DFT results

r2SCAN+rVV10 run on tetragonal ScCoPdIn in P4/nmm, tetragonal, (1 1 3) slab finished: electron work function = 4.06 eV
r²SCAN run on monoclinic SrLa2ZnO5 in P21/c, monoclinic finished: heat of formation = -3.03 eV atom⁻¹
r2SCAN+rVV10 run on trigonal FeInIrS5 in P3m1, trigonal finished: site magnetic moment (max.) = 2.78 μB, magnetization = 0.00 T, spin polarization ratio at the Fermi energy (absolute value) = 0.00 %, energetic preference for ferromagnetism over the lowest-lying alternative ordering = -126 meV per magnetic atom
r2SCAN+rVV10 run on cubic Mn2NbSn in Fm-3m, cubic finished: net magnetization = 1.36 μ_B/atom
r²SCAN run on antiperovskite manganese nickel nitride finished: mass per unit volume = 6.75 g cm⁻³, ΔE vs. competing phases = 53 meV per atom, energy of cohesion = 4.19 eV atom⁻¹, electronic DOS g(EF) = 0.56 per eV per atom
HSEsol run on monoclinic Rb3Nb2S11 in P21/c, monoclinic finished: mean atomic volume = 27.3 A^3/atom; vs observed: volume = 27.43 Å³/atom (diffraction)
r²SCAN run on rhombohedral Ta5AuC4 in R-3m, rhombohedral finished: compression modulus = 278 GPa
r²SCAN run on SrTeF6 in P4/nmm finished: mass per unit volume = 4.50 g cm⁻³, ΔE vs. competing phases = 75 meV per atom, energy of cohesion = 4.10 eV atom⁻¹
HSE06 fit to orders run on hexagonal FeInO3 in P63/mmc, hexagonal, transition: Néel finished: Curie-Weiss temperature from HSE06 energy mapping = -1038 K
r²SCAN run on monoclinic La5YGe4 in C2/m, monoclinic (remark: the magnetic order is undecided) finished: net magnetization = 0.00 μ_B/atom
r²SCAN run on SrMn2Co2Al2Si2 in P4mm finished: current spin polarization along the optimal direction = 6 %, max. AM spin splitting = 0.48 eV, average altermagnetic spin splitting = 0.145 eV, energy by which the lowest altermagnetic ordering is favored over its best non-AM competitor = 1.5 meV per magnetic atom
r²SCAN run on cubic Ti2RuSi in F-43m, cubic finished: heat of formation = -0.64 eV atom⁻¹